Calculated properties

formula & space group & case & theory & remark & result & lab value \\
\hline
HfPt7 & C2/m & neutral Hf-on-Pt antisite (next to 12 Pt), 32-atom cell & r²SCAN & - & density of states within about 0.4 eV of the Fermi level 0.692 states/eV per atom & - \\
KAgSe & P4/nmm & - & LDA & - & volume 23.6 Å³/atom & volume 25.84 Å³/atom (diffraction) \\
niobium selenide Nb5Se4 & I4/m & tin-on-niobium substitution (12-fold site), 1 in 15 & r²SCAN & - & substitution energy 2.10 eV & - \\
ruthenium thallium fluoride RuTlF6 & R-3m & (11-20) facet, 3.8 Å film & optPBE-vdW & - & electron affinity 6.69 eV & - \\
Sr2CuSi2O7 & P-42_1m & - & r²SCAN & - & shear modulus (Hill average) 43.85 GPa; Young's modulus (Hill average) 114.3 GPa; elastic constant C11 169.8 GPa; elastic constant C12 83.83 GPa; elastic constant C13 58.94 GPa; elastic constant C33 138.8 GPa & - \\
PtNi2Al3 intermetallic & P-3m1 & (10-10) facet, 10.8 Å film & TM & - & density of states within about 0.2 eV of the Fermi level 0.501 states/eV per atom & - \\
ZrPtPd2 intermetallic & Cmcm & (001) facet, 6.9 Å film & HSE & doubtful & work function 4.86 eV & - \\
Ta2MoRh9 intermetallic & P4/mmm & neutral rhodium vacancy defect (site 2 of 4), 48-atom cell & r²SCAN & - & mean outward shift of the defect site's first shell of neighbours -0.043 Å; largest shift of a host atom 0.091 Å & - \\
Ba2CuBiO6 & I4/mmm & Cd substituting for Cu, 1 in 4 & AM05 & doubtful & net spin moment of the cell 0.006 μB; largest spin moment on one atom 0.001 μB & - \\
rubidium calcium tin selenide Rb2CaSn2Se4 & C2/m & - & r²SCAN & - & formation energy -1.22 eV/atom & - \\
LaIrZn & P-6m2 & (11-20) surface, 6.5 Å film & LDA & - & density of states within about 0.2 eV of the Fermi level 0.463 states/eV per atom & - \\
La2Zn2In intermetallic & P4/mbm & - & r²SCAN & - & volume 25.6 Å³/atom & - \\
Ta3Co2Cu intermetallic & P4/mmm & - & r²SCAN & - & lattice constant a 2.773 Å; lattice constant c 11.04 Å; density 14.17 g/cm³; mean distance to the nearest neighbour 2.665 Å; mean distance from Ta to its 12 nearest neighbours 2.717 Å & - \\
TaCo intermetallic & P6_3/mmc & (10-10) facet, 12.9 Å film & HSE & doubtful: it includes the strain energy of another functional's geometry & surface energy 3.04 J/m2 & - \\
BaSr4O5 & C2/m & (010) surface, 5.5 Å film & HSE & - & mean distance to the nearest neighbour 2.404 Å; distance between the film's outermost nuclei 3.789 Å; shortest distance between two atoms 2.292 Å & - \\
WAl12 intermetallic & Im-3 & beryllium-on-aluminum substitution, 4.17% Be & v2-sregTM & - & density of states within about 0.4 eV of the Fermi level 0.379 states/eV per atom & - \\